rhombohedral Bi$_{2}$Se$_{3}$ (R$\bar{3}$m, no. 166) / HSE06 / calculated E$_{g}$ (direct) 0.88 eV; vs measured: band gap 0.35 eV (rhombohedral alpha)
half-Heusler LiAlGe / r²SCAN / V/N 17.7 Å³/atom; vs measured: volume 17.81 Å³/atom (293 K, diffraction)
tetragonal CsNbN$_{2}$ (I$\bar{4}$2d, no. 122) / the Bethe-Salpeter equation (on r2SCAN's bands) / E$_{b}$^BSE (lowest singlet exciton) 0.150 eV / energy of the first bright exciton relative to the lowest singlet exciton 0.000 meV / E(first non-dark singlet) − E(S$_{1}$) 0.000 meV / total oscillator strength per unit volume of the lowest-energy bright exciton 1.37 per nm³ / first bright exciton's oscillator strength in its most strongly absorbed polarisation 2.1 per nm³ / singlet–triplet exchange splitting of the lowest exciton 17.6 meV
WMo2Te2O15 (R3c) / r2SCAN, of the electrons alone, at long wavelengths / optical refractive index 2.550 / birefringence magnitude 0.023
orthorhombic SrThO$_{2}$Te (Cmcm, no. 63) / HSE06 / ΔE$_{f}$ -3.05 eV/atom
tetragonal TaNb$_{2}$Ge (P4$_{2}$/mmc, no. 131) / isotropic Eliashberg theory in r2SCAN / superconducting T$_{c}$ within the isotropic approximation to Eliashberg theory 17.7 K
orthorhombic LaAcO$_{2}$Te (Cmcm, no. 63), start: r²SCAN / GW (G0W0 from r2SCAN) / calculated band gap 3.62 eV
orthorhombic Li$_{2}$Bi (Cmcm, no. 63) / r2SCAN+rVV10 / calculated band gap 0.00 eV
orthorhombic HgICl (I2$_{1}$2$_{1}$2$_{1}$, no. 24) / r2SCAN+rVV10 / ΔE$_{f}$ -0.55 eV/atom
CaRh2 (Fd-3m) / r²SCAN / ρ$_{ph}$(300 K) along the best-conducting direction (r2SCAN) 74.87 micro-ohm cm / resistivity ratio of the least conductive to the most conductive direction at the r2SCAN level 1 / electrical resistivity due to phonon scattering at 77 K, calculated with Ziman's formula and the r2SCAN functional 14.96 micro-ohm cm / temperature coefficient of resistivity (TCR) due to electron-phonon scattering at 300 K, calculated with r2SCAN 0.346 % per K / r2SCAN Drude scattering time τ at 300 K 2.8 fs / plasma energy ħω_p (r2SCAN) 4.79 eV
rhombohedral Zr$_{2}$PPo (R$\bar{3}$m, no. 166) / GGA-PBEsol / V/N 22.1 Å³/atom
rhombohedral Ni$_{4}$H$_{5}$ (R$\bar{3}$m, no. 166) / PBEsol, quasi-harmonic to first order / mean linear thermal expansivity at 300 K calculated with the PBEsol functional 18.5 ppm/°C / mode-averaged Grüneisen parameter at 300 K calculated with the PBEsol functional 2.42 / thermal pressure coefficient αK_T at 300 K (PBEsol) 10.24 MPa/K